Calculated properties

| compound | space group | system | functional | remark | result | experiment |
|---|---|---|---|---|---|---|
| FePt | R-3m, No. 166 | - | LDA | - | average DOS within approximately ±0.2 eV of the Fermi level 0.853 states/eV per atom; average electron speed at the Fermi level 4.069 10⁵ m/s; degree of spin polarisation around EF -53.79 %; maximum local spin moment 2.902 μB | FePt (chemically ordered): ordered moment 2.8 μB (for Fe, neutron diffraction) |
| wurtzite InP | P63mc | - | HSE06 | - | theoretical band gap 1.29 eV | InP (P63mc): band gap 1.42 eV (nanostructure, 300 K, photoluminescence) |
| GeSiC₂ | P-4m2, No. 115 | ε_biax = -1.5% in the (001) plane | GFN1-xTB (tight binding) | - | atomic volume 11.6 Å3/atom | - |
| BaSrGe₂O₆ | P4/mmm, No. 123 | - | rigid-ion Morse (force field) | - | stiffness matrix element C44 156.5 GPa; Poisson's ratio (Hill) 0.278; longitudinal wave speed cL in a polycrystal 7.021 km s⁻¹; transverse acoustic velocity vT in polycrystalline form 3.892 km s⁻¹; elastic Debye temperature θD 569.9 K | - |
| BN | P-6m2, No. 187 | ε_biax = +1% in the (0001) plane | LDA | - | strain-induced change in total energy 5.923 meV atom⁻¹; mean in-plane normal stress in the tension-positive convention 10.64 GPa | - |
| Sc2YN3 | P-3m1 | - | PBE | - | wavenumber of the lowest-lying optical phonon at the Brillouin zone centre (negative if imaginary) 143.8 1/cm | - |
| PtPd | Pm-3m, No. 221 | in the CoPd lattice | LDA | - | average DOS within approximately ±0.2 eV of the Fermi level 0.849 states/eV per atom; average electron speed at the Fermi level 6.566 10⁵ m/s | - |
| SrCaHf₂O₆ | Fm-3m, No. 225 | - | PBEsol | doubtful | hole conductivity effective mass (directional harmonic mean) 1.237 m_e | - |